| compound | symmetry | system | functional | remark | result | experiment |
|---|---|---|---|---|---|---|
| W₂MoS₆ | Cm | - | PBE+D3(BJ) | - | volume 17.3 Å^3/atom | - |
| BiAu₂Ag₂K₈Sb₃ | Cm | - | revPBE | - | calculated electronic band gap 1.13 eV | - |
| Al₄PSb₂As | Cm | - | PET-MAD-S 1.6 (machine-learned potential) | - | Hill shear modulus 34.91 GPa; VRH-averaged elastic modulus E 87.84 GPa; ω_max(Γ) of the simulation cell 391.5 cm⁻¹; mixing energy relative to Al₄PAs₃ and Al₄PSb₃ in the Cm structure 10.96 meV/atom; νH 0.258; Vickers hardness predicted by an empirical model 5.271 GPa | - |
| zircon-type ScPO4 | I41/amd | (110) surface, 9.3 Å film | SevenNet-l3i5 (machine-learned potential) | - | specific surface energy 0.77 J/m2 | - |
| HfZrO4 | Pc | (010) surface, 15.1 Å film | HSE06@PBE | - | electron affinity χ 2.92 eV | - |
| α-silicon nitride | P31c | substitutional germanium impurity at the silicon site (site 2 of 2), 1 of 12 replaced | DFT-LDA | doubtful: it includes the strain energy of another functional's geometry | substitution energy E_sub 2.51 eV | - |
| AsP | R3m | (112̄0)-oriented surface, 10.9 Å thick | DFT (PBE) | - | calculated electronic band gap 0.00 eV | bulk P0.5As0.5 (alloy, Cmce): band gap 0.26 eV (absorption edge from polarised infrared reflection) |
| GeSiO₄ | C222₁ | (110)-oriented surface, 10.0 Å thick | vdW-DF-cx | doubtful: it includes the strain energy of another functional's geometry | specific surface energy 1.04 J/m2 | - |
| TaSiC2 | P63mc | neutral C vacancy (next to 1 Si and 3 Ta), 32-atom cell, from the pure elements | DFT (PBE) | - | defect formation energy 1.00 eV | - |
| Ti4Ru2C3N3 | Pm | - | DFT (PBEsol) | - | mean Ru–neighbor distance (6 nearest neighbors) 2.138 angstrom | - |
| carbon | - | substitutional silicon impurity in a sheet, +3.2% in-plane biaxial strain, 1 in 32 substituted | DFT-LDA | - | substitution energy E_sub 2.26 eV | - |
| 2H-gallium antimonide | - | (101̄0)-oriented surface, 14.9 Å thick | LAK | - | ionization energy 4.55 eV | GaSb (F-43m): ionisation energy 4.71 eV (photothreshold) |
| Mo2SSe3 | P21/m | sheet, 1 layer | PBE+D3(BJ) | - | mean nearest-neighbor separation 2.465 angstrom; separation of the outermost nuclei along the surface normal 3.402 angstrom; a 3.247 angstrom; cell length b 5.620 angstrom | - |
| rhombohedral antimony selenide | - | nanosheet, thickness 1 layer | HSE06+D3(BJ) | - | calculated minimum vertical band gap 1.223 eV | bulk Sb2Se3 (phase not stated): smallest direct gap 1.17 eV (polycrystal, stoichiometric) |
| In2Al2Se3Te3 | - | sheet | DFT (PBE) | - | a 3.980 angstrom; cell length b 7.121 angstrom; separation of the outermost nuclei along the surface normal 7.085 angstrom | - |
| In₅P₄Sb | I4̄m2 | - | DFT (PBEsol) | - | volume 27.0 Å^3/atom | - |
| ZnCdMgTe₃ | P6₃mc | - | PET-OMAD-S (machine-learned potential) | - | E_f -0.52 eV per atom | - |
| AgLiCl₂ | P4/mmm | (110)-oriented surface, 8.0 Å thick | MS2 | doubtful: it includes the strain energy of another functional's geometry | specific surface energy 0.12 J/m2 | - |
| Ga₂Al₂SbAs₃ | Cmm2 | - | DFT (PBEsol) | - | volume 24.3 Å^3/atom | - |
| manganese chromite | I4₁md | neutral chromium-on-manganese antisite defect, cell size N_atoms = 28 | DFT (PBEsol) | - | mean radial shift ⟨Δr⟩ of the defect's first neighbours (negative if inward) -0.031 angstrom; maximum atomic displacement in the host lattice 0.075 angstrom | - |
| ScYAlN3 | Cc | - | r2SCAN meta-GGA | - | effective mass of electrons 0.83 mₑ | - |
| Ni₂FeMn | P4/mmm | - | MEAM (force field) | doubtful: it relaxed to a cell whose proportions differ from the given one's by over 8% | Hill shear modulus 66.50 GPa; VRH-averaged elastic modulus E 176.4 GPa; elastic stiffness constant C11 307.1 GPa; elastic stiffness constant C12 80.38 GPa; elastic stiffness constant C13 116.9 GPa; elastic stiffness constant C33 283.8 GPa | - |
| RbCsH₂ | R3̄m | (112̄0)-oriented surface, 10.7 Å thick | DFT (PBEsol) | - | electron affinity χ 1.06 eV | - |
| NiRuSi₄ | P4/mmm | (101)-oriented surface, 12.7 Å thick | r2SCAN meta-GGA | doubtful: the cells may differ in a second way, such as a distortion that only some of them made, so their differences needn't come from the stated change | electronic density of states near the Fermi level (within about 0.2 eV) 0.279 states/eV per atom | - |
| ZrHfN₂ | P4/mmm | substitutional oxygen impurity at the nitrogen site (next to 2 Hf and 4 Zr), (001)-oriented, in-plane biaxial strain of +1%, 1 of 16 sites doped | r2SCAN meta-GGA | doubtful: it includes the strain energy of another functional's geometry | substitution energy E_sub -1.28 eV | - |
| In₃Ag₂ | P3̄m1 | - | r2SCAN meta-GGA | - | volume 22.9 Å^3/atom | - |
| In2GaSe4 | - | neutral Se vacancy (next to 1 Ga) in a sheet, 28-atom cell, from the pure elements | MACE-MPA-0 (machine-learned potential) | - | defect formation energy 0.91 eV | - |
| CuNa₂O₂ | Immm | (010)-oriented surface, 6.8 Å thick | DFT (PBE) | - | net magnetization 0.15 μB/atom | - |
| Janus PtSSe | - | nanosheet, thickness of 4 layers | DFT (PBE) | doubtful | electronic density of states near the Fermi level (within about 0.2 eV) 0.155 states/eV per atom | - |
| Si₂GeN₄ | P2₁/m | - | PET-OMat-S (machine-learned potential) | - | volume 11.3 Å^3/atom | - |
| Zn₅S₄Se | Imm2 | (100)-oriented surface, 5.7 Å thick | PBE0@PBE | - | ionization energy 7.12 eV | - |
| Ge₅Si | P3m1 | neutral germanium-on-silicon antisite defect, cell size N_atoms = 24 | HSE06 hybrid DFT | doubtful: the step to a band edge, which was taken from another method's bands, may not hold here | calculated maximum gap around the Fermi energy 0.947 eV; calculated gap between the highest occupied and lowest unoccupied levels 0.947 eV | - |